DFT results

[DFT (r2SCAN)] CdMnTe2 (No. 122) (remark: not the ground state; doubtful: it includes the strain energy of another functional's geometry): formation energy per atom = -0.57 eV atom⁻¹
[DFT (PBE)] Li2TaNbO6 (C2/c): formation energy per atom = -2.63 eV atom⁻¹
[DFT (r2SCAN)] TaWRu (No. 38): formation energy per atom = -0.08 eV atom⁻¹
[DFT (PBE)] AgSbTe2 (R-3m): formation energy per atom = -0.09 eV atom⁻¹ [measured: AgSbTe2 (Fm-3m): formation enthalpy -44.5 kJ/mol, or -0.115 eV/atom (298 K, EMF)]
[SCAN] stannite CZTS (remark: doubtful: it includes the strain energy of another functional's geometry): formation energy per atom = -0.56 eV atom⁻¹ [measured: Cu2ZnSnS4 (I-4): formation enthalpy -467.6 kJ/mol, or -0.6058 eV/atom]
[DFT (r2SCAN)] Ta3Mo2CrN6 (C2/m) (remark: doubtful: it includes the strain energy of another functional's geometry): formation energy per atom = -0.81 eV atom⁻¹
[DFT (PBE)] Mn4Co4PbSi3 (No. 6): formation energy per atom = -0.17 eV atom⁻¹
[DFT (LDA)] W3VSe8 (No. 156) (remark: doubtful: it includes the strain energy of another functional's geometry): formation energy per atom = -0.63 eV atom⁻¹